Calculated properties

SrTiV2O8 (space group P-3m1)
functional: PET-MAD-S 1.6+D3(BJ) (machine-learned potential)
volume: 14 Å³ per atom

monoclinic HgZn$_{2}$Te$_{3}$ (space group Cm, no. 8), Imm2-ordered
functional: DFT-HSE06
volume: 31 Å³ per atom

orthorhombic Ba$_{3}$GeAlSn$_{2}$ (space group Imm2, no. 44), uniaxial strain ε = -4.5% along [100]
functional: PET-OMat-S (machine-learned potential)
volume: 35 Å³ per atom

tetragonal CsHI$_{2}$ (space group I4/mcm, no. 140), uniaxial strain ε = -0.5% along [100]
functional: SevenNet-0 (machine-learned potential)
volume: 46 Å³ per atom

hexagonal PdNi$_{5}$ (space group P$\bar{6}$2m, no. 189)
functional: SevenNet-0 (machine-learned potential)
volume: 12 Å³ per atom

trigonal Pb$_{3}$ZnS$_{2}$Te$_{2}$ (space group P3m1, no. 156)
functional: SevenNet-0 (machine-learned potential)
volume: 36 Å³ per atom

hexagonal NaAlAsH (space group P6$_{3}$mc, no. 186)
functional: DFT-PBEsol
volume: 18 Å³ per atom

rhombohedral Zr$_{7}$Ni$_{6}$ (space group R$\bar{3}$m, no. 166)
functional: DFT-r2SCAN
volume: 16 Å³ per atom

Ni2PdSn2 (space group P3m1)
functional: DFT-r2SCAN
volume: 16 Å³ per atom

InGaS3 (space group P61), at 3 GPa
functional: DFT-r2SCAN
volume: 22 Å³ per atom

monoclinic VTe$_{2}$, (010) biaxial strain, ε = -1%
functional: r²SCAN+D3(BJ)
volume: 24 Å³ per atom

C6H4ClNO (space group P21)
functional: CHGNet 0.3.0+D3(BJ) (machine-learned potential)
remark: doubtful: it relaxed to a cell whose proportions differ from the given one's by over 8%
volume: 11 Å³ per atom

body-centered tetragonal NbO$_{2}$ (space group I4$_{1}$/a, no. 88), (001) biaxial strain, ε = -0.5%
functional: MACE-MPA-0 (machine-learned potential)
volume: 12 Å³ per atom
measured: unstrained NbO2 (I41/a): volume = 11.71 Å³/atom (diffraction)

BaLuAgS2Te (space group Cmcm)
functional: DFT-r2SCAN
volume: 28 Å³ per atom

monoclinic MoTlOCl$_{4}$ (space group C2, no. 5), uniaxial strain ε = +3% along [001]
functional: r²SCAN+rVV10
volume: 24 Å³ per atom

trigonal TiSn$_{3}$SSe$_{7}$ (space group P3m1, no. 156), under 4 GPa
functional: rVV10
volume: 23 Å³ per atom

tetragonal ScCr$_{2}$Ge$_{2}$ (space group I4/mmm, no. 139), (001) biaxial strain, ε = -0.5%
functional: DFT-r2SCAN
volume: 17 Å³ per atom

rutile WO2 (space group P42/mnm), at 3 GPa
functional: optB88-vdW
volume: 11 Å³ per atom
measured: WO2 (P21/c) at ambient pressure: volume = 11.09 Å³/atom (diffraction)

triclinic C$_{10}$H$_{6}$Cl$_{2}$N$_{2}$S$_{2}$ (space group P$\bar{1}$, no. 2), under 4 GPa
functional: PET-MAD-S 1.6+D3(BJ) (machine-learned potential)
volume: 10 Å³ per atom
measured: C10H6Cl2N2S2 (P-1) at ambient pressure: volume = 12.72 Å³/atom (153 K, diffraction)

trigonal GaGeP (space group P3m1, no. 156)
functional: DFT-r2SCAN
volume: 21 Å³ per atom

trigonal TiV$_{2}$SSe$_{5}$ (space group P3m1, no. 156)
functional: rev-vdW-DF2
volume: 20 Å³ per atom

tetragonal TaW$_{2}$Mo$_{5}$ (space group P4$_{2}$/mmc, no. 131)
functional: MS1
volume: 16 Å³ per atom

GdC2 (space group C2/m)
functional: PET-OMat-S (machine-learned potential)
volume: 14 Å³ per atom

tetragonal SiGeS$_{4}$ (space group I$\bar{4}$, no. 82), (100) biaxial strain, ε = -3%
functional: DFT-HSE06
volume: 22 Å³ per atom

tetragonal YWO$_{4}$ (space group I4$_{1}$/a, no. 88), under 12 GPa
functional: PET-OMat-S (machine-learned potential)
volume: 11 Å³ per atom

trigonal TiWAlC (space group P$\bar{3}$m1, no. 164)
functional: DFT (LDA)
volume: 13 Å³ per atom

triclinic C$_{20}$H$_{14}$N$_{2}$ (space group P$\bar{1}$, no. 2), under 2 GPa
functional: HSE06+D3
volume: 8 Å³ per atom
measured: C20H14N2 (P-1) at ambient pressure: volume = 9.23 Å³/atom (293 K, diffraction)

Ba4CdO5 (space group I4/m)
functional: rSCAN
volume: 19 Å³ per atom

A-type Lu2O3 (space group P-3m1)
functional: DFT-r2SCAN
volume: 13 Å³ per atom
measured: Lu2O3 (I213): volume = 13.94 Å³/atom (diffraction)

rhombohedral Sc$_{3}$Ir$_{4}$Zn (space group R$\bar{3}$m, no. 166)
functional: DFT-PBEsol
volume: 15 Å³ per atom

tetragonal LaGeBi$_{2}$ (space group P4/mmm, no. 123)
functional: DFT-PBEsol
volume: 27 Å³ per atom

Ca8Zn6CdGa (space group Cmmm)
functional: DFT-r2SCAN
volume: 25 Å³ per atom